When cubic vanadium monoxide is calculated with AM05 (remark: not the ground state; doubtful), the atomic volume is 8.9 Å3/atom. When it is measured, the volume is 8.74 Å³/atom (diffraction). We ran DFT (PBEsol) on antifluorite potassium hexabromoosmate and found that its atomic volume is 29.5 Å3/atom. When K2OsBr6 (Fm-3m) is measured, the volume is 30.35 Å³/atom (diffraction). We ran r2SCAN meta-GGA on TiGeO4 (P-421m) (-1.5% biaxial strain in the (001) plane) and found that its atomic volume is 9.7 Å3/atom. We ran Stillinger-Weber (force field) on trigonal Zn4S2SeTe (P3m1, No. 156) (+3% uniaxial strain along [0001]) and found that its atomic volume is 23.3 Å3/atom. When hexagonal tungsten disulfide (P6_3/mmc, No. 194) (+1.2% biaxial strain in the (0001) plane) is calculated with DFT-LDA, the atomic volume is 17.4 Å3/atom. Experimentally, unstrained WS2 (P63/mmc) has a volume of 17.68 Å³/atom (diffraction). When monoclinic Al6Cu2NiMn3 (P2/m, No. 10) (at 6 GPa) is calculated with DFT (PBE), the atomic volume is 12.4 Å3/atom. We ran revPBE on In3AlN4 (P-43m) and found that its atomic volume is 14.9 Å3/atom. When InGaPSb (P3m1) (+1.6% biaxial strain in the (0001) plane) is calculated with DFT (PBE), the atomic volume is 29.0 Å3/atom. When cubic cesium fluorosilicate (Fm-3m, No. 225) (-2% uniaxial strain along [111]) is calculated with r²SCAN+D3(BJ), the atomic volume is 19.0 Å3/atom. Measurements on unstrained Cs2SiF6 (Fm-3m) find a volume of 19.52 Å³/atom (diffraction). We ran DFT-LDA on orthorhombic NbScLa2 (Pmm2, No. 25) and found that its atomic volume is 24.5 Å3/atom. When LiSi2N3 (Cmc21) is calculated with PBE+D3(BJ), the atomic volume is 9.6 Å3/atom. When orthorhombic VAlAs2I2 (Amm2, No. 38) (+3% uniaxial strain along [100]) is calculated with PBE+D3(BJ), the atomic volume is 25.8 Å3/atom. We ran PET-OMat-S (machine-learned potential) on rhombohedral RuV2CoO6 (R3, No. 146) and found that its atomic volume is 10.5 Å3/atom. We ran DFT (PBE) on rhombohedral AlIn3P4 (R3m, No. 160) and found that its atomic volume is 25.2 Å3/atom. When Ni3Fe (R-3m) is calculated with DFT (PBEsol), the atomic volume is 10.6 Å3/atom. In experiments on Ni3Fe (Pm-3m), the volume is 11.14 Å³/atom (diffraction). When Cu4In3AlO8 (P2/m) is calculated with PET-OMat-S (machine-learned potential), the atomic volume is 13.2 Å3/atom.